DFT results

Ti8Ni2AgPd (I4/mmm)
functional: PBEsol
average volume per atom: 15.1 Å3/atom

MgZnAl4O8 (R3m)
functional: r2SCAN
heat of formation: -3.03 eV atom⁻¹

Ru2Pt (R32)
functional: r2SCAN
average DOS within approximately ±0.2 eV of the Fermi level: 1.087 states/eV per atom
unscreened plasma energy averaged over polarisation directions: 5.237 eV
basal-plane Drude plasma energy ħω_p: 5.011 eV
Drude plasma frequency for light polarized along c: 5.660 eV
ρ × λ (directional average): 7.241 10⁻¹⁶ Ω m²
resistivity–mean free path product in the basal plane: 8.503 10⁻¹⁶ Ω m²

SrMg2PAs (P3m1)
functional: rSCAN
remark: doubtful: it includes the strain energy of another functional's geometry
heat of formation: -1.15 eV atom⁻¹

BP (boron phosphide) (P63/mmc)
functional: r2SCAN+rVV10
average volume per atom: 17.6 Å3/atom
observed: BP (F-43m): volume = 11.68 Å³/atom (diffraction)

Sc2Se2Te (Immm)
functional: GAM
frequency of the lowest Γ-point optical mode (negative values denote imaginary frequencies): 47.24 cm⁻¹

Ag2In2TeSe3 (C2)
functional: r2SCAN
frequency of the lowest Γ-point optical mode (negative values denote imaginary frequencies): 25.00 cm⁻¹

SnO2 (tin dioxide) (P-3m1)
functional: rev-vdW-DF2
frequency of the lowest Γ-point optical mode (negative values denote imaginary frequencies): 399.9 cm⁻¹

Ti3Nb2AlRu6 (C2/m)
functional: r2SCAN
average volume per atom: 14.7 Å3/atom

ordered Si0.25Ge0.75 (R3m)
functional: HSE06
calculated smallest direct gap: 1.073 eV

Zr2C (dizirconium carbide) (P-3m1), constrained to the Nb2C lattice
functional: HSE06
calculated electronic band gap: 0.00 eV

YSc2AlN4 (R-3m), under an applied pressure of 6 GPa
functional: LDA
average volume per atom: 10.7 Å3/atom